{"compound": "Li4RhH4", "space_group": "#87", "system": "Pd_{Rh}, 1 in 4", "method": "PBE", "remark": "doubtful: it includes the strain energy of another functional's geometry", "substitution energy [eV]": 0.38}
{"compound": "Pt2Sn3", "space_group": "#194", "system": "Bi_{Sn} (6-fold site), 16.7% Bi", "method": "PBEsol", "remark": "doubtful", "density of states within about 0.4 eV of the Fermi level [states/eV per atom]": 0.391}
{"compound": "ordered Hf0.5Zr0.25Ti0.25O2", "space_group": "#25", "system": "F_{O} (site 2 of 6), 1 in 16", "method": "PW91", "net spin moment of the cell [μB]": 1, "largest spin moment on one atom [μB]": 0.722}
{"compound": "ferroelectric NaNO2", "system": "(100) slab, 8.9 Å film", "method": "LAK", "computed band gap [eV]": 2.73, "expt.": "bulk NaNO2 (Imm2): optical gap 3.14 eV (293.15 K, optical absorption edge)"}
{"compound": "CsCl-type CaTl", "space_group": "#221", "system": "V_{Tl}⁰, 32-atom cell", "method": "r2SCAN+D4", "density of states within about 0.4 eV of the Fermi level [states/eV per atom]": 0.479}
{"compound": "ordered Mg0.5Cd0.5O", "space_group": "#123", "system": "(110) slab, 4.6 Å film", "method": "PET-OMAD-S (machine-learned potential)", "surface energy [J/m²]": 0.65}
{"compound": "ordered Ga0.2Al0.8As", "space_group": "#82", "method": "MACE-MPA-0+D3(BJ) (machine-learned potential)", "bulk modulus [GPa]": 87}
{"compound": "ordered Al0.25Ga0.75P", "space_group": "#215", "method": "PBEsol", "energy of mixing from AlP and GaP in the F-43m structure [meV/atom]": 3.146}
{"compound": "Ta2W2CN3", "space_group": "Imm2", "system": "(100) surface, 7.3 Å film", "method": "PBEsol", "surface energy [J/m²]": 3.24}
{"compound": "PbMg2S3O12", "space_group": "P63/m", "method": "LAK", "mean electron effective mass [electron masses]": 1.50}
{"compound": "HfTiO4", "space_group": "P21", "system": "Nb substituting for Ti, 25% Nb", "method": "HSE06", "computed widest gap near the Fermi level [eV]": 3.293, "computed gap between filled and empty levels [eV]": 0.687, "net spin moment of the cell [μB]": 1, "largest spin moment on one atom [μB]": 0.612, "expt.": "HfTiO4 (orthorhombic, Pbcn): optical gap 3.42 eV (nanostructure, nanocrystalline sputtered film, allowed indirect transition, optical transmission)"}
{"compound": "Li2SbNbO6", "space_group": "Amm2", "method": "PBEsol", "formation energy [eV per atom]": -1.94}
{"compound": "IrPd2NiGe2", "space_group": "P-4m2", "system": "(001) surface, 19.1 Å film", "method": "r2SCAN+rVV10", "density of states within about 0.2 eV of the Fermi level [states/eV per atom]": 0.408}
{"compound": "ordered Mg0.2Zn0.8S", "space_group": "#44", "method": "r2SCAN", "density [g/cm³]": 3.674, "mean distance to the nearest neighbour [Å]": 2.345, "lattice constant a [Å]": 3.845, "lattice constant b [Å]": 19.27, "lattice constant c [Å]": 5.444, "mean distance from S to its 4 nearest neighbours [Å]": 2.358}
{"compound": "L10 FePt", "system": "(101) slab, 8.7 Å film", "method": "PBEsol", "net magnetic moment [μB per atom]": 1.65}
{"compound": "Si", "space_group": "#12", "system": "V_{Si}⁰ (site 3 of 4), 48-atom cell", "method": "PBE", "remark": "doubtful: the moment doesn't fit the electron count, so bands are partly filled on this k-mesh", "net spin moment of the cell [μB]": 0.749, "largest spin moment on one atom [μB]": 0.122}
{"compound": "ordered Si2.5Sn0.25Ge0.25C2", "space_group": "#1", "method": "PBE", "density of states within about 0.4 eV of the Fermi level [states/eV per atom]": 0.094, "energy of mixing from Si5C4Ge and Si5C4Sn in the Cm structure [meV/atom]": 1.927}
{"compound": "ZrTiNbN3", "space_group": "Imm2", "system": "(010) surface, 6.6 Å film", "method": "r2SCAN", "work function [eV]": 2.49}
{"compound": "TiSnS2Te2", "space_group": "#156", "method": "PBEsol", "remark": "doubtful", "density of states within about 0.4 eV of the Fermi level [states/eV per atom]": 0.416}
{"compound": "Te-I", "system": "(0001) slab, 6.0 Å film", "method": "PBEsol", "electron affinity [eV]": 4.86, "expt.": "Te (P3121): electron affinity 4.6 eV"}
{"compound": "ordered Zr0.5Ti0.5Si", "space_group": "#31", "system": "(100) slab, 5.6 Å film", "method": "PBE", "work function [eV]": 3.86}
{"compound": "SiC", "space_group": "#187", "method": "r2SCAN", "computed band gap [eV]": 2.15, "expt.": "SiC (4H): band gap 3.2 eV (approximate value)"}
{"compound": "Zr2NiZnAl2", "space_group": "C2/m", "system": "(010) surface, 5.7 Å film", "method": "PBEsol", "surface energy [J/m²]": 1.93}
{"compound": "PtAu", "space_group": "#187", "system": "(11-20) slab, 8.3 Å film", "method": "WC", "work function [eV]": 5.25}